First-principles data

1. ScIn2AlO6 in P-6m2, on the lattice of ScGa2AlO6: DFT (PBE) electron band mass 0.31 m_e
2. LiAg2Cd in Fm-3m: MACE-MPA-0 (machine-learned potential) (remark: without LO-TO splitting) highest-frequency Γ mode without LO–TO splitting 259 1/cm
3. MgTe in P6422: HSE06@PBE theoretical band gap Eg 2.60 eV; vs lab value: MgTe (F-43m): band gap = 3.67 eV (2 K)
4. MgGeC2N4 in C2/m: DFT (PBE) theoretical density 2.959 g cm⁻³, average nearest-neighbor distance ⟨dNN⟩ 1.502 angstrom, lattice parameter a 9.853 angstrom, b-axis lattice constant 3.416 angstrom, c-axis lattice parameter 6.024 angstrom, conventional unit cell angle β 101.5 deg
5. fluorite-type CoSi2 in Fm-3m, -1.2% biaxial strain in the (001) plane: GFN1-xTB (tight binding) strain-induced change in total energy 1.710 meV atom⁻¹, mean biaxial stress (tension positive) -1.702 GPa
6. ScNbO4 in P-4m2: DFT (PBEsol) volume per atom 10.4 Å³/atom
7. tetragonal PtS, +2% biaxial strain in the (001) plane, other dimensions held: DFT (PBEsol) (remark: doubtful) theoretical band gap Eg 0.35 eV; vs lab value: unstrained PtS (P42/mmc): band gap = 0.64 eV (thermal gap)
8. BaSrHfTiO6 in P4/mmm: HSE06 hybrid DFT (remark: doubtful: it includes the strain energy of another functional's geometry) energy per atom referenced to the P42/mmc atomic arrangement -4.685 meV atom⁻¹